DFT results

compound; space group; system; functional; remark; result; observed
Sn2ZnO3; C2/m; -; HSE06@PBE; -; calculated direct gap Eg,dir 2.369 eV; -
CdI2-type MgI2; P-3m1; +1.2% biaxial strain in the (0001) plane; vdW-DF2; -; "hole eff. mass (directional harmonic avg.) 0.607 m_e; strain energy 1.809 meV per atom; mean in-plane stress σ∥ (positive = tensile) 0.642 GPa"; -
In2GaAlN4; Cm; -; PBEsol; -; hole eff. mass (directional harmonic avg.) 0.225 m_e; -
HgZn3S2Se2; Cm; +1.5% uniaxial strain along [100], other dimensions held; PBEsol; -; "strain energy 1.247 meV per atom; uniaxial stress (+ tensile, − compressive) 1.653 GPa"; -
copper indium telluride; C2/m; -0.5% biaxial strain in the (100) plane; PBE; -; "length of lattice vector a 7.186 Å; unit-cell parameter b 4.129 Å; c-axis lattice parameter 7.167 Å; crystal density 7.165 g/cm^3; average nearest-neighbor distance ⟨dNN⟩ 2.860 Å; shortest In nearest-neighbour distance 3.066 Å"; unstrained CuInTe2 (chalcopyrite, I-42d): density = 6.02 g/cm³
tungsten diphosphide; C2/m; +2% uniaxial strain along [001]; PBE; -; "density of electronic states g(E) within roughly 0.2 eV on either side of the Fermi level 0.273 states/eV per atom; strain energy 5.267 meV per atom; uniaxial stress (+ tensile, − compressive) 5.732 GPa"; -
Mo2SeS3; -; isolated sheet, -0.8% uniaxial strain along a shortest lattice vector; PW91; -; electron affinity (EA) 4.0 eV; -
SiO2; P6422; -2.4% biaxial strain in the (11-20) plane; PBEsol; doubtful; hole eff. mass (directional harmonic avg.) 2.512 m_e; -
Al2Te3; -; sheet; PBE+D4; -; work function 5.3 eV; -
LaIn3; Pm-3m; -; PBEsol; -; "crystal density 7.710 g/cm^3; average nearest-neighbor distance ⟨dNN⟩ 3.326 Å; length of lattice vector a 4.704 Å; average distance from the La site to its 12 nearest neighbors 3.326 Å"; a = 4.732 Å
Mn6ZnGeC2; P4/mmm; -; PBEsol; -; E_form -0.1 eV atom⁻¹; -
Hg5S2Se3; I-4m2; -; optB86b-vdW; -; volume 28 Å3/atom; -
SrV2Nb2O9; Aea2; -; PBE+U; -; maximum site-projected spin moment 1.860 μ_B; -
tetragonal rutile tin dioxide; -; -; AM05; -; calculated direct gap Eg,dir 0.301 eV; band gap = 3.6 eV (0 K)
NbRuIrCo; Pmmm; -; RPBE; -; "density of electronic states g(E) within roughly 0.2 eV on either side of the Fermi level 0.887 states/eV per atom; mean Fermi speed 3.855 10⁵ m/s"; -
Sr2ZrTiO6; I4/m; +1.5% biaxial strain in the (100) plane, other dimensions held; rigid-ion Morse (force field); -; "strain energy 6.971 meV per atom; mean in-plane stress σ∥ (positive = tensile) 5.462 GPa"; -
gallium selenide; I4/mcm; -; r2SCAN; -; calculated energy band gap 0.3 eV; GaSe (phase not stated): band gap = 2.03 eV
yttrium oxyorthogermanate; C2/c; +2.4% biaxial strain in the (100) plane, other dimensions held; PBE; -; calculated direct gap Eg,dir 4.225 eV; -
8H-ZnS; P63mc; -0.5% biaxial strain in the (10-10) plane; Stillinger-Weber (force field); -; "strain energy 0.321 meV per atom; mean in-plane stress σ∥ (positive = tensile) -0.521 GPa"; -
Co2Ag2AlAs; P3m1; -; LDA; doubtful; magnetic moment per atom 0.0 μB per atom; -
Si2GeSn; P3m1; +1.6% uniaxial strain along [11-20]; GFN1-xTB (tight binding); -; volume 25 Å3/atom; -
chromium(II) iodide; -; isolated sheet; HSE06; -; magnetic moment per atom 1.3 μB per atom; -
Mn4Co4CN; P4/mmm; -; HSE06; -; magnetic moment per atom 2.1 μB per atom; -
face-centered cubic aluminum; -; at 3 GPa; r²SCAN+D4; -; "density of electronic states g(E) within roughly 0.2 eV on either side of the Fermi level 0.331 states/eV per atom; mean Fermi speed 15.51 10⁵ m/s"; -
LaSb5O12; R-3m; +2.4% biaxial strain in the (0001) plane; PBEsol; -; "length of lattice vector a 7.496 Å; c-axis lattice parameter 16.25 Å; crystal density 5.921 g/cm^3; average nearest-neighbor distance ⟨dNN⟩ 2.038 Å; shortest O nearest-neighbour distance 1.985 Å; first-shell O bond distance (max.) 2.023 Å"; unstrained LaSb5O12 (R-3m): a = 7.271, c = 16.467 Å (293 K, diffraction)
SnSi7C8; P3m1; -; GFN1-xTB (tight binding); -; calculated energy band gap 1.8 eV; -
anatase hafnium oxide; -; -; HSE06@PBE; -; calculated energy band gap 6.2 eV; HfO2 (phase not stated): band gap = 5.8 eV (approximate value)
Ga5AlP5As; Cm; at 1 GPa; r²SCAN+rVV10; -; hole eff. mass (directional harmonic avg.) 0.254 m_e; -
SnSi3O8; C2; -; PBEsol; -; calculated energy band gap 3.5 eV; -
SnZnTe2; P63mc; -; AM05; -; E_form -0.1 eV atom⁻¹; -
Mg2SiGeN4; Pc; -0.75% biaxial strain in the (010) plane; PBEsol; -; "strain energy 1.283 meV per atom; mean in-plane stress σ∥ (positive = tensile) -2.394 GPa"; -
TaMoW2; F-43m; on the lattice of TaNbW2; SevenNet-0 (machine-learned potential); -; frequency of the lowest Γ-point optical mode (negative values denote imaginary frequencies) 60.98 cm^-1; -